Calculated properties

Compound	Space group	System	Theory	Remark	Result	experimental value
Sn$_2$CdO$_2$Br$_2$	-	nanosheet	DFT-PBEsol	-	electron affinity 3.35 eV	-
HgMnC$_4$N$_4$S$_4$	P1	neutral C-on-N antisite defect, 28-atom supercell, referenced to the pure elements	DFT-PBEsol	doubtful: it relaxed to a cell whose proportions differ from the given one's by over 8%	E$_f$ 2.98 eV	-
hafnium tungsten silicide Hf$_2$WSi$_2$	P4/mbm	-	PET-OMat-S (machine-learned potential)	-	formation energy from the elements -0.71 eV atom⁻¹	-
BaPd3Ga4	P4/mmm	-	PET-MAD-S 1.6 (machine-learned potential)	-	elastic stiffness constant C$_{44}$ 26.36 GPa; VRH Poisson's ratio 0.379	-
cobalt aluminum silicide Co$_2$AlSi$_2$	P$\bar{3}$m1	Cd substituting for Al, sublattice concentration 1/9	DFT-PBEsol	-	substitution energy E$_{sub}$ 2.39 eV	-
intermetallic Nb$_4$RhPt$_3$	P4/mmm	-	r²SCAN-L	doubtful: it includes the strain energy of another functional's geometry	formation energy from the elements -0.57 eV atom⁻¹	-
Ca3Co4Ga2	C2/m	(010) surface, 4.1 Å film	DFT-PBEsol	-	surface energy per unit area 1.25 J/m2	-
indium aluminum arsenide InAl$_2$As$_3$	Cmc2$_1$	(100)-oriented surface, 12.3 Å thin film	hybrid DFT (HSE06)	-	surface energy per unit area 0.69 J/m2	-
intermetallic Ca$_2$Ga$_2$Al$_5$	P4/mmm	neutral Ga-on-Al antisite defect (10-fold site), 36 atoms/cell	DFT (r2SCAN)	-	density of states N(E) averaged over approximately E$_F$ ± 0.4 eV 0.304 states/eV per atom	-
CdCl2-type CoCl2	R-3m	sheet, 2 layers	PBEsol+DMFT	-	theoretical E$_g$ 4.25 eV	CoCl2 (R-3m): band gap 3.9 eV (film, 1 layer, scanning tunnelling spectroscopy at low temperature)
Ge$_4$STe$_3$	Cm	Sb substituting for Te (site 1 of 4), sublattice concentration 1/12	WC	doubtful: it includes the strain energy of another functional's geometry	substitution energy E$_{sub}$ 0.71 eV	-
zirconium tin sulfide ZrSnS$_4$	C2/m	-	r²SCAN+D3(BJ)	doubtful: differences from other cells or methods may come from unequal k-meshes, smearings or other settings	effective mass of electrons 0.89 m₀	-
Li2In2STe3	C2	neutral S-on-Te antisite (site 1 of 2), 32-atom cell	GW (G0W0@r²SCAN)	-	theoretical width of the largest electronic gap close to E$_F$ 2.429 eV; theoretical HOMO-LUMO energy gap ΔE$_{HL}$ 2.429 eV	-
chalcopyrite AlAgTe$_2$	-	Fe substituting for Al, 25% Fe-doped	PBEsol+SOC	doubtful: the moment doesn't fit the electron count, so bands are partly filled on this k-mesh	net spin magnetization integrated over the cell 4.586 μB; maximum spin magnetic moment on a single atom 3.320 μB; largest orbital moment magnitude on any atom 0.142 μB	-
intermetallic Nb$_2$Ir$_3$Co$_3$	Amm2	-	PBEsol+DMFT	-	maximum long-time d-shell magnetic moment in the paramagnetic phase 0.357 μB; instantaneous d-shell moment (maximum over sites) 1.721 μB; quasiparticle mass enhancement factor m*/m$_b$ 1.529	-
potassium copper bromide K$_2$CuBr$_3$	Pnma	neutral missing K atom (7-fold site), 48 atoms/cell	DFT (r2SCAN)	-	average outward breathing displacement of the defect's nearest neighbours 0.040 Å; maximum displacement of a host atom from its unrelaxed position 0.074 Å	-
(110)-oriented intermetallic LaSc$_5$Zn$_4$ surface	P4/mmm	4.7 Å thin film	DFT (r2SCAN)	-	density of states N(E) averaged over approximately E$_F$ ± 0.2 eV 1.268 states/eV per atom	-
intermetallic CoNi$_3$Cu$_3$	R3m	-	GAM	-	density of states N(E) averaged over approximately E$_F$ ± 0.2 eV 0.984 states/eV per atom; spin polarization near the Fermi level -70.39 %; maximum spin magnetic moment on a single atom 1.800 μB	-
Pb6HfO8	Fm-3m	-	SevenNet-0 (machine-learned potential)	-	formation energy from the elements -1.47 eV atom⁻¹	-
lanthanum copper nickel germanide LaCuNiGe$_2$	I$\bar{4}$m2	-	PET-OMat-S (machine-learned potential)	without LO-TO splitting	highest optical phonon frequency at Γ 224 cm⁻¹	-
magnesium selenide MgSe	Cm	-	hybrid DFT (HSE06)	-	unit cell dimension a 7.300 Å; unit-cell parameter b 4.214 Å; c 10.52 Å; calculated density 3.267 g/cm3; average distance from each atom to its closest neighbor 2.573 Å; average bond length from Se to its 4 closest atoms 2.574 Å	MgSe (phase not stated): density 4.21 g/cm³
Hf2MoSi2	P4/mbm	-	DFT (LDA)	-	density of states N(E) averaged over approximately E$_F$ ± 0.4 eV 0.385 states/eV per atom	-
Au5Al	-	(10-10) film, about 13 Å thick ({11-20} on the underlying hexagonal axes), with Cu for the outermost Au	DFT-PBEsol	-	density of states N(E) averaged over approximately E$_F$ ± 0.2 eV 0.368 states/eV per atom	-
Cd$_8$Se$_3$Te$_5$	Cm	Hg substituting for Cd (site 5 of 5), sublattice concentration 1/16	PET-OMat-S (machine-learned potential)	-	substitution energy E$_{sub}$ 0.69 eV	-
Cs2AgIrCl6	Fm-3m	-	mBEEF	-	effective mass of electrons 0.41 m₀	-
platinum palladium selenide Pt$_3$PdSe$_8$	-	nanosheet	DFT (r2SCAN)	-	E$_{vac}$ − E$_{VBM}$ 5.90 eV	-
YCoSi	P4/nmm	Ti substituting for Y, 1 in 8	DFT (r2SCAN)	-	density of states N(E) averaged over approximately E$_F$ ± 0.4 eV 0.709 states/eV per atom	-
indium gallium aluminum nitride In$_5$Ga$_2$AlN$_8$	P3m1	neutral missing N atom (site 7 of 8), 48-atom supercell, referenced to the pure elements	DFT-PBEsol	-	E$_f$ 1.38 eV	-
(101)-oriented intermetallic MgMn$_2$Rh$_3$ surface	P4/mmm	11.4 Å thin film	DFT-PBEsol	-	E$_{vac}$ − E$_F$ 4.10 eV	-
InSbS3	C2/m	sheet, 1 layer	r²SCAN+D3(BJ)	-	hole eff. mass (directional harmonic avg.) 0.810 m₀	-
MgGaAs	C2	(100) surface, 3.7 Å film	hybrid DFT (HSE06)	-	theoretical E$_g$ 0.20 eV	-
B2 VRu	Pm-3m	Cr substituting for V, 12.5% Cr	PBEsol+DMFT	-	maximum long-time d-shell magnetic moment in the paramagnetic phase 2.950 μB; instantaneous d-shell moment (maximum over sites) 3.343 μB	-